Simulation summary

With MACE-MPA-0+D3(BJ) (machine-learned potential), we obtain for TaLaBa<sub>2</sub>Se<sub>6</sub> (space group R-3) a lowest optical phonon at the zone centre (negative if imaginary) of 22.43 cm⁻¹.
Calculations on Mo<sub>2</sub>Ta (space group Cmcm) with DFT-PBEsol yield a resistivity at 300 K of 5.2 μΩ cm.
Calculations on cubic zinc dioxide (-3% biaxial strain in the (001) plane) with DFT-PBEsol (remark: without LO-TO splitting) yield a top optical phonon of 886 cm⁻¹.
Calculations on PbSn3SeS3 (space group Amm2) with DFT-PBEsol yield a highest zone-centre vibration of the computed cell of 215.0 cm⁻¹.
With DFT-HSE06, we obtain for K<sub>4</sub>H<sub>2</sub>ClBr (space group P2/m) a theoretical smallest direct gap of 4.721 eV.
Calculations on FrCsAgInCl6 (space group F-43m) with WC (remark: doubtful) yield a hole mass (harmonic mean over directions) of 0.663 m_e.
With DFT-HSE06, we obtain for ordered Cd<sub>0.4</sub>Zn<sub>0.6</sub>O (space group R-3m) (on the lattice of Mg2Zn3O5) a theoretical band gap of 2.21 eV. When Cd0.4Zn0.6O (alloy, wurtzite, P63mc) is measured, the optical gap is 2.95 eV (direct, electrodeposited polycrystalline film, optical transmission).
With DFT-HSE06, we obtain for NbAgRb<sub>2</sub>O<sub>4</sub> (space group I-42m) a volume of 21.0 Å³ per atom.
Calculations on h-magnesium monoxide (at 8 GPa) with rigid-ion Morse (force field) yield a volume of 10.7 Å³ per atom. In experiments on MgO (Fm-3m) at ambient pressure, the volume is 9.33 Å³/atom (298 K, diffraction).
Calculations on Rb2In2As2O (space group C2/m) with DFT-r2SCAN (remark: doubtful) yield a hole mass (harmonic mean over directions) of 0.483 m_e.
Calculations on ordered In<sub>0.75</sub>Ga<sub>0.25</sub>As<sub>0.25</sub>Sb<sub>0.75</sub> (space group R3m) with DFT (LDA) (remark: without LO-TO splitting) yield a top optical phonon of 215 cm⁻¹.
Calculations on ordered Mg<sub>0.5</sub>Zn<sub>0.5</sub>Se (space group P3m1) with DFT-r2SCAN yield a density of 4.201 g/cm³, a mean distance to the nearest neighbour of 2.485 Å, a lattice constant a of 4.100 Å, a lattice constant c of 6.722 Å and a shortest distance from Zn to another atom of 2.457 Å.
Calculations on Bi<sub>2</sub>Ca<sub>2</sub>O<sub>7</sub> (space group C2/m) with DFT-PBEsol yield an elastic Debye temperature of 259.5 K.
With PET-OMAD-S (machine-learned potential), we obtain for InHgAsSe (space group R3m) an energy of formation of -0.22 eV per atom.
Calculations on Cu<sub>2</sub>BaTe<sub>2</sub> (space group I4/mmm) with DFT-PBEsol yield a volume of 24.7 Å³ per atom.
With PET-OMAD-S (machine-learned potential), we obtain for BiAlCdTe (space group R3m) a volume of 32.9 Å³ per atom.